[r²SCAN] rhombohedral Hf6NO (space group R-3): volume = 17 Å³ per atom
[r²SCAN] cubic LiHfRhSn (space group F-43m): volume = 17 Å³ per atom
[rev-vdW-DF2] trigonal In5Ga3Se7S (space group P3m1), biaxially strained by +2.4% in the (0001) plane: volume = 29 Å³ per atom
[BEEF-vdW] orthorhombic carbon ditelluride (CTe2) (space group Pnma): volume = 46 Å³ per atom
[PET-OMat-S (machine-learned potential)] tetragonal Ir2NiCuAl2 (space group P4mm): volume = 13 Å³ per atom
[Stillinger-Weber (force field)] monoclinic Cd3HgSSe3 (space group Pm): volume = 27 Å³ per atom
[PET-MAD-S 1.6 (machine-learned potential)] monoclinic SnGe5 (space group Cm): volume = 25 Å³ per atom
[GGA-PBEsol] C15 NbCr2, external pressure of 3 GPa: volume = 13 Å³ per atom [measured: NbCr2 (Fd-3m) at ambient pressure: volume = 14.13 Å³/atom (diffraction)]
[GGA-PBEsol] Sr4Co5Pd3Sn2Ge6 (space group Fmm2): volume = 18 Å³ per atom
[r²SCAN+D4] tetragonal CHN (space group I4mm), external pressure of 2 GPa: volume = 11 Å³ per atom
[GGA-PBEsol] monoclinic LiLu2RuO6 (space group C2/m): volume = 11 Å³ per atom
[r²SCAN+D3(BJ)] trigonal CF2O3S2 (space group P3_121): volume = 13 Å³ per atom
[N12] triclinic SnGe2C3Si2 (space group P1), biaxially strained by -1.2% in the (001) plane: volume = 14 Å³ per atom
[SevenNet-l3i5 (machine-learned potential)] rhombohedral TaSi3C4 (space group R3m): volume = 11 Å³ per atom
[PET-OMat-S (machine-learned potential)] La2Sc4As2S (space group Cm), -0.8% biaxial strain in the (001) plane: volume = 24 Å³ per atom
[GGA-PBEsol] trigonal potassium hexafluororhenate(IV) (K2ReF6) (space group P-3m1): volume = 15 Å³ per atom [measured: volume = 15.34 Å³/atom (diffraction)]
[GFN1-xTB (tight binding)] tetragonal SnGe3C6 (space group I-4m2): volume = 11 Å³ per atom
[Tersoff (force field)] wurtzite BeO (space group P63mc): volume = 7 Å³ per atom [measured: volume = 6.90 Å³/atom (diffraction)]
[PET-OMat-S (machine-learned potential)] orthorhombic Fe3Cu (space group Cmcm): volume = 12 Å³ per atom
[OFR2] hexagonal ZrNiGa (space group P6_3/mmc): volume = 16 Å³ per atom
[MACE-MPA-0 (machine-learned potential)] Al3Ni4 (space group I4/mmm): volume = 12 Å³ per atom
[GGA-PBEsol] tetragonal BaAu2O2 (space group I4_1/amd): volume = 19 Å³ per atom
[r²SCAN] cubic Pt7Ir (space group Fm-3m): volume = 15 Å³ per atom
[HSE06] rhombohedral CaSb2RuO6 (space group R3), uniaxial [0001] strain of -3%: volume = 15 Å³ per atom
[GGA-PBEsol] Mn5Co6Si (space group Immm): volume = 11 Å³ per atom
[rev-vdW-DF2] rhombohedral CrAs2Se6 (space group R3), biaxially strained by +0.8% in the (0001) plane: volume = 26 Å³ per atom
[HSE06] rhombohedral In2Al5P6As (space group R3m): volume = 22 Å³ per atom
[LDA] tetragonal CsBaBi (space group P4/nmm), external pressure of 3 GPa: volume = 42 Å³ per atom
[PET-OMAD-S (machine-learned potential)] rhombohedral Ti2CuAl2 (space group R3m), uniaxial [0001] strain of -1%: volume = 15 Å³ per atom
[HISS] hexagonal HfZrSbP (space group P-6m2): volume = 21 Å³ per atom
[GGA-PBEsol] monoclinic CuWS4 (space group P2/c), external pressure of 6 GPa: volume = 16 Å³ per atom
[r²SCAN] rhombohedral PdCoNi2Si8 (space group R-3m), external pressure of 6 GPa: volume = 13 Å³ per atom